Computed values

When SrAl2As2 [P63/mmc] is calculated with GW (G0W0@r2SCAN), the calculated bandgap energy is 0.74 eV.
We ran HSE12 on a (0001) film of Li (~15 Å thick, outermost Li replaced by Mg) and found that its calculated bandgap energy is 0.00 eV.
When a sheet of SnTe [Pnma] (1 layer thick) is calculated with LDA, the calculated bandgap energy is 0.74 eV. As measured, SnTe (ferroelectric distorted rock salt, 1 unit cell thick, Fm-3m) has a band gap of 1.5 eV (few layers, film, 0.63 nm, (001) face, 4.7 K, scanning tunneling spectroscopy).
When Cd5HgO6 [C2/m] is calculated with HSE06 (remark: doubtful), the calculated bandgap energy is 0.30 eV.
We ran HSE06 on Ta3Cr [P4/mmm] and found that its calculated bandgap energy is 0.00 eV.
When TlInF3 [I4/mmm] is calculated with HSE06, the calculated bandgap energy is 3.65 eV.
We ran HSE06 on KZrF5 (001) [Immm] (slab thickness = 13.7 Å) and found that its calculated bandgap energy is 8.13 eV.
We ran r²SCAN on V5Cr3 [P4/mmm] and found that its calculated bandgap energy is 0.00 eV.